Calculated properties

| compound | symmetry | case | method | result | observed |
|---|---|---|---|---|---|
| NbCoAg | P63/mmc | - | PBEsol | density of electronic states g(E) within roughly 0.2 eV on either side of the Fermi level 1.312 states/eV per atom; spin polarization near the Fermi level -45.49 %; largest atomic spin magnetic moment 1.135 μ_B | - |
| GaIn5P6 | P-4m2, no. 115 | - | r2SCAN | a 4.119 Å; c-axis length 17.54 Å; D_calc 4.631 g/cc; average nearest-neighbor distance 2.515 Å | - |
| 1T-TiSe2 | P-3m1 | +1.5% shear strain between [1-100] and [0001] | HSE06+D3(BJ) | calculated band-gap energy 0.00 eV | unstrained TiSe2 (1T, normal state (1x1x1), P-3m1): band gap 0.07 eV (300 K, earlier equilibrium experiments) |
| Sc2Si2Se7 | C2/m, no. 12 | - | r2SCAN | average distance from the Se site to the atoms in its nearest-neighbour shell 2.265 Å | - |